DFT results

r2SCAN+rVV10 predicts that BeZnAsI [Cc, no. 9] has a magnetic moment of 0.00 μ_B/atom.

r2SCAN+U gives Ba18NiHf8O36 [I4/mmm, no. 139] a magnetic moment of 0.00 μ_B/atom.

r2SCAN+rVV10 gives a (10-11) slab of Pt4Ge [P3m1, no. 156] (remark: perhaps lowered by a distortion) a surface energy per unit area of 1.19 J/m^2.

HSE06 predicts that AlAs [Pbam] has a calculated E_g (direct) of 2.34 eV and a calculated band gap with SOC of 2.19 eV. In the lab, AlAs (F-43m) shows a band gap of 2.16 eV. In the lab, AlAs (cubic, F-43m) shows a smallest direct gap of 2.95 eV.

HSE06 predicts that Li2WO4 (lithium tungstate) [R-3, no. 148] has a calculated E_g (direct) of 6.82 eV and a calculated band gap with SOC of 6.74 eV. Experiment gives it an optical gap of 3.5 eV (indirect-transition Tauc fit, Kubelka-Munk Tauc plot).

r2SCAN+rVV10 predicts that Ti2CF2 [R-3m, no. 166] has a cell volume per atom of 11.2 A^3/atom.

optB86b-vdW gives ErGaS3 [Ama2, no. 40] (remark: 4f moments left out) a magnetic moment of 0.00 μ_B/atom.

r2SCAN gives Sr4Zr3Ti3O16 [C2, no. 5] a K_0 of 158 GPa.

HSE06 predicts that SrMgSbI [P3m1, no. 156] has a calculated band-gap energy of 2.34 eV.

r2SCAN predicts that a (0001) slab of Ba2PbB6O12 [R-3, no. 148] has an electron affinity E_ea calculated with a semilocal XC functional of 0.51 eV and an ionization potential (semilocal DFT) of 5.05 eV.

r2SCAN gives CuAg3Zn2 [C2/m, no. 12] a magnetic moment of 0.00 μ_B/atom.

PBEsol predicts that a (11-21) slab of CaRh2Zn3 [P6/mmm, no. 191] has a surface energy per unit area of 1.39 J/m^2.

r2SCAN, with faces that a learned potential relaxed and DFT didn't gives NaLi2In3Rh4F24 [R-3, no. 148] an E_f (5 nm NP, from slabs relaxed by MLIP, not DFT) of -2.314 eV/atom.

r2SCAN gives MoFeGe [F-43m, no. 216] a cell volume per atom of 14.5 A^3/atom.

PBEsol gives the (10-12) surface of Pr3Sm2Ge3 [P63/mcm] a surface energy per unit area of 1.01 J/m^2.

r2SCAN predicts that SiS2 [C2] has a cell volume per atom of 32.2 A^3/atom. In experiments on SiS2 (I-42d), the volume is 21.34 Å³/atom (diffraction).

r2SCAN predicts that a (3 3 1) slab of InTaO3 [Fd-3m, no. 227] (alternative termination) (remark: perhaps lowered by a distortion) has a surface energy per unit area of 0.98 J/m^2.

HSE06+D3 gives Bi3AsO6 [P-1, no. 2] a magnetic moment of 0.00 μ_B/atom.

r2SCAN+rVV10 gives CsHfReN4 [R-3m] a mass density of 5.91 g/cm3, a ΔE vs. competing phases of 88 meV/atom and an energy of cohesion of 5.76 eV/atom.

r2SCAN gives Cr2FeC6Sb2Te2 [P-3m1, no. 164] (remark: the magnetic order is undecided) a maximum local magnetic moment of 3.32 μB, a saturation magnetic polarisation J_s of 0.44 T, an unsigned degree of spin polarisation at E_F of 34 % and a ferromagnetic stabilization energy relative to the lowest competing magnetic order of 0.1 meV per magnetic atom.

HSE06 gives Al11V4O24 [R3, no. 146] a mass density of 4.18 g/cm3 and a ΔE vs. competing phases of 52 meV/atom.

HSE06 gives SrCaSn2O6 [Pmc21, no. 26] a calculated band-gap energy of 3.90 eV.

r2SCAN gives K3Ta2As4O12Cl [P-3, no. 147] a formation energy of -2.04 eV/atom.

r2SCAN+rVV10 predicts that CsPd2AlGe [I4/mmm] has a mass density of 6.62 g/cm3, a ΔE vs. competing phases of 84 meV/atom, an energy of cohesion of 4.04 eV/atom and a total density of states (TDOS) at E_F of 0.44 per eV per atom.